crystal & symmetry & theory & result & measured \\
\hline
Cl$_3$CsRbTl & I4/mmm & HSE06 & calculated E$_g$^dir 4.96 eV & - \\
CuPtSbSe$_3$ & P2$_1$ & r2SCAN & volume 21 Å³ per atom & - \\
AlTe$_3$Tl$_3$ & P-1 & HSE06 & calculated VBM–CBM gap 1.6 eV & - \\
GeI$_3$In & Pnma & r²SCAN+rVV10 & density 5.26 g cm⁻³; energy relative to competing phases 106 meV/atom; atomization energy per atom 2.60 eV/atom & - \\
B$_4$Co & Pnnm & r2SCAN & volume 7 Å³ per atom & - \\
Na$_6$NbPS$_8$ & F-43m & r2SCAN & E$_f$ -1.1 eV/atom & - \\
Fe$_3$Ga$_3$Sc$_2$Se$_{12}$ & P6$_3$ & r2SCAN & density 4.68 g cm⁻³; atomization energy per atom 3.88 eV/atom & - \\
GeHfO$_6$Sr$_2$ & P6$_3$/mmc & r²SCAN+rVV10 & density 6.79 g cm⁻³; energy relative to competing phases 33 meV/atom; atomization energy per atom 6.30 eV/atom & - \\
As$_2$BaCu$_2$ & I4/mmm & HSEsol & volume 19 Å³ per atom & - \\
NiSe & P63/mmc & r2SCAN & maximum atomic magnetic moment μ$_{max}$ 1.18 μB; magnetization 0.00 T; magnitude of the spin polarisation P at the Fermi energy 0.0 % & - \\
CuKO$_6$V$_2$ & C2/c & r2SCAN & E$_f$ -2.2 eV/atom & - \\
ZrVW & P3m1 & PBE & volume 18 Å³ per atom & - \\
H$_4$K$_2$Pt & P4$_2$/mnm & r2SCAN & density 3.64 g cm⁻³; energy relative to competing phases -37 meV/atom; atomization energy per atom 2.88 eV/atom & - \\
NaI & Fm-3m & r²SCAN+rVV10 & shear modulus μ 11 GPa; Young's modulus 28 GPa & shear modulus 8.59 GPa, Young's modulus 22 GPa \\
CuIK$_2$O$_6$ & P-3m1 & r2SCAN & E$_f$ -0.9 eV/atom & - \\
Co$_7$Ge$_6$Sc$_4$ & Im-3m & r2SCAN & volume 14 Å³ per atom & - \\